Simulation summary

monoclinic InSbSTe2 in C2/m by r2SCANh => calculated energy band gap 0.88 eV
Cd5Hg2S6Se in Imm2, -2% uniaxial strain along [100] by r²SCAN => cell volume per atom 25.9 Å³/atom
trigonal ZrW2SSe5 in P3m1 by rVV10 => bulk elastic modulus 43 GPa
orthorhombic Y2MnRe3Al4C2 in Fmmm, on the lattice of Y2MnFe3Al4C2 by r²SCAN => DOS near E_F (about ±0.4 eV) 0.417 states/eV per atom, spin polarisation near the Fermi level -0.58 %, maximum site-projected spin moment 1.599 μ_B
triclinic NaSnAlF6 in P1 by DD-r2SCANH => calculated energy band gap 8.02 eV
tetragonal ScPt3Al2 in P4/mmm, on the lattice of ScIr3Al2 by r²SCAN => average nearest-neighbor distance ⟨d_NN⟩ 2.610 Å, average distance from the Pt site to its 14 nearest neighbors 2.835 Å
tetragonal Ti4AgZn in P4/mmm by PBEsol => calculated energy band gap 0.00 eV
orthorhombic InAl4N5 in Imm2 by PET-MAD-S 1.6 (machine-learned potential) => Debye temperature from elastic wave velocities 755.4 K
ZrGeO4 in Cmmm, -3% biaxial strain in the (001) plane by r²SCAN => low-frequency dielectric constant 23.1
orthorhombic Au4CuAl in Cmmm by PBEsol (remark: without LO-TO splitting) => highest-frequency Γ mode without LO–TO splitting 273 1/cm
10H-SiC in P3m1, -0.5% uniaxial strain along [0001] by GFN1-xTB (tight binding) => cell volume per atom 11.3 Å³/atom; vs experiment: unstrained SiC (P3m1): volume = 10.34 Å³/atom (diffraction)
monoclinic K3Y2LuTe6 in C2/m by r²SCAN => heat of formation -1.65 eV/atom